DFT results

At the PBEsol level, Se incorporated on the Te sublattice (SeTe) (site 4 of 4) in HgZn3Te4 (#1) (sublattice concentration 1/16) shows a substitution energy E_sub of -0.26 eV.
According to optB88-vdW, the Ta2Pd (0 0 1) surface (#69) (film thickness 12.8 Å) (remark: doubtful: it includes the strain energy of another functional's geometry) has a surface energy per unit area of 3.44 J/m².
According to PBEsol, Cu4Zn2Sn2SeS3Te4 (#8) has a volume per atom of 23.9 Å^3/atom.
According to LDA, HfNiGe (#186) has an electronic density of states near the Fermi level (within about 0.2 eV) of 0.245 states/eV per atom.
According to r2SCAN, TlPdF3 (Pm-3m) has an electronic density of states near the Fermi level (within about 0.4 eV) of 0.277 states/eV per atom.
When LuVO4 (I41/amd) is measured, the optical gap is 3.76 eV (at an unstated temperature, by optical absorption, on a single crystal). According to WC, the scheelite-type LuVO4 (1 0 1) surface (#88) (film thickness 13.5 Å) has a calculated minimum direct energy gap of 2.910 eV.
At the r2SCAN+SOC level, the (110) surface of Ta2MoPd (P4/mmm) (9.1 Å film) (remark: doubtful) shows an electronic density of states near the Fermi level (within about 0.2 eV) of 0.673 states/eV per atom.
At the MACE-MPA-0 (machine-learned potential) level, ZrCo6Si6 (#191) shows a shear modulus (VRH average) of 106.0 GPa, a Young's modulus (Voigt–Reuss–Hill average) of 270.7 GPa, a stiffness matrix element C11 of 333.4 GPa, a stiffness matrix element C12 of 131.4 GPa, a stiffness matrix element C13 of 110.4 GPa and a stiffness matrix element C33 of 463.7 GPa.